Calculated properties

A sheet of vulcanite (CuTe) [Pmmn] (1 layer) was studied in PBE+D3(BJ), where its electron work function equals 4.41 eV.
Within DFT (PBE), a film, in (0001) orientation, of intermetallic Cu₃Sn (roughly 9 Å in thickness, outermost Sn sites occupied by Ga) is found to have an electron work function of 4.62 eV.
A (010)-oriented surface of monoclinic ordered TiSi₀.₅Ge₀.₅ [C2/m, #12] (thickness t = 3.6 Å) was studied in revPBE, where its electron work function equals 3.68 eV.
A two-dimensional structure of TiSnS₂Se₂ was studied in WC (remark: doubtful), where its electron work function equals 5.65 eV.
Within DFT-LDA, a (11-20) film of YB2 (about 10 Å thick, with Zr for the outermost Y) is found to have an electron work function of 3.77 eV.
A neutral Sb-on-Se antisite (next to 1 Bi and 5 Sb) in a sheet of BiSb3Se2Te4 (20-atom cell) was studied in revPBE, where its electron work function equals 4.89 eV.
The (010) surface of CuSe2 [Pnnm] (12.5 Å film) was studied in DFT (PBE), where its electron work function equals 5.10 eV.
Within optB88-vdW, a (110)-oriented surface of tetragonal ordered Hf₀.₅Zr₀.₅N [P4/mmm, #123] (thickness t = 9.0 Å) is found to have an electron work function of 2.43 eV.
A (112̄0)-oriented surface of rhombohedral TiTaCN [R3m, #160] (thickness t = 6.1 Å) was studied in DFT (PBEsol), where its electron work function equals 3.93 eV.
Within DFT-LDA, a two-dimensional structure of monoclinic TiSnSSe₃ [Pm, #6] (layer count 2) (remark: doubtful) is found to have an electron work function of 5.98 eV.
A film, in (001) orientation, of titanium ruthenium silicide (TiRuSi) (≈7-Å-thick layer with the outermost Si substituted by Al, indices in the ordered crystal's lattice basis) was studied in DFT (PBE), where its electron work function equals 3.71 eV.
Within DFT (PBE), a (100) film of CaN2 (about 9 Å thick) is found to have an electron work function of 2.60 eV.
A sheet of graphite (C) [P63/mmc] (3 layers) was studied in r²SCAN+rVV10, where its electron work function equals 4.30 eV. When C (graphene, P63/mmc) is measured, the work function is 4.5 eV (monolayer, UPS).
Within DFT (PBE), a (100)-oriented surface of orthorhombic vanadium ruthenium cobalt silicide (V₂RuCoSi₂) [Pmn2₁, #31] (thickness t = 5.5 Å) is found to have an electron work function of 4.69 eV.
A (010)-oriented surface of orthorhombic ordered Zr₀.₅Ti₀.₅Si₂ [Pmmn, #59] (thickness t = 5.4 Å) was studied in DFT (PBEsol), where its electron work function equals 4.25 eV.
Within DFT (PBEsol), the (001) surface of CdO [Fm-3m] (14.1 Å film) is found to have an electron work function of 5.00 eV.
Within PBE+D3(BJ), a two-dimensional structure of trigonal CdSiS₃ [P3m1, #156] (1 layer thick) (remark: doubtful) is found to have an electron work function of 4.90 eV.
Within DFT (PBEsol), the (0001) surface of Sr3CrN3 [P63/m] (7.9 Å film) (remark: doubtful) is found to have an electron work function of 2.66 eV.
Within r2SCAN meta-GGA, a (110)-oriented surface of skutterudite rhodium triantimonide (thickness t = 3.3 Å) is found to have an electron work function of 4.62 eV.
A (010)-oriented surface of orthorhombic platinum digermanide (PtGe₂) [Pnnm, #58] (thickness t = 12.6 Å) was studied in rSCAN, where its electron work function equals 4.74 eV.
A (010)-oriented surface of orthorhombic manganese cobalt phosphide (MnCoP) [Pnma, #62] (thickness t = 5.1 Å) was studied in DFT (PBEsol), where its electron work function equals 4.65 eV.
Within PBE+D3(BJ), a two-dimensional structure of monoclinic molybdenum rhenium sulfide (MoReS₄) [Pm, #6] (layer count 3) is found to have an electron work function of 4.47 eV.
Within DFT (PBEsol), a (001)-oriented surface of orthorhombic titanium nickel silicide (TiNiSi₂) [Pmmn, #59] (thickness t = 4.8 Å) is found to have an electron work function of 3.95 eV.
Within DFT (PBE), a film, in (010) orientation, of iron diantimonide (FeSb₂) (roughly 13 Å in thickness, outermost Sb sites occupied by Sn) (remark: doubtful) is found to have an electron work function of 3.99 eV.
Within DFT (PBE), a (101̄0)-oriented surface of hexagonal Pd₆Ge₂Si [P6̄2m, #189] (thickness t = 11.6 Å) is found to have an electron work function of 4.63 eV.
A two-dimensional structure of trigonal Pt₄O₄SeS₃ [P3m1, #156] (layer count 2) was studied in rVV10 (remark: doubtful), where its electron work function equals 4.47 eV.
Within r²SCAN+rVV10, a two-dimensional structure of rhombohedral yttrium monochloride (YCl) [R3̄m, #166] (layer count 2) is found to have an electron work function of 4.83 eV.
A (001)-oriented surface of orthorhombic rhodium germanide (RhGe) [Pnma, #62] (thickness t = 13.0 Å) was studied in PW91, where its electron work function equals 4.35 eV.
A (112̄0)-oriented surface of rhombohedral intermetallic MgAl₇ [R3̄m, #166] (thickness t = 5.8 Å) was studied in DFT (PBEsol), where its electron work function equals 4.12 eV.
A (100)-oriented surface of monoclinic ordered Ta₀.₅Nb₀.₅ [P2₁/m, #11] (thickness t = 8.4 Å) was studied in DFT (PBEsol), where its electron work function equals 4.00 eV.
Within PBE+D3(BJ), a two-dimensional structure of rhombohedral Ni₃TeP₃Cl₃ [R3, #146] (layer count 2) (remark: doubtful) is found to have an electron work function of 4.12 eV.
Within DFT (PBE), a (112̄0)-oriented surface of trigonal lanthanum aluminum germanide (LaAl₂Ge₂) [P3̄m1, #164] (thickness t = 6.5 Å) is found to have an electron work function of 3.63 eV.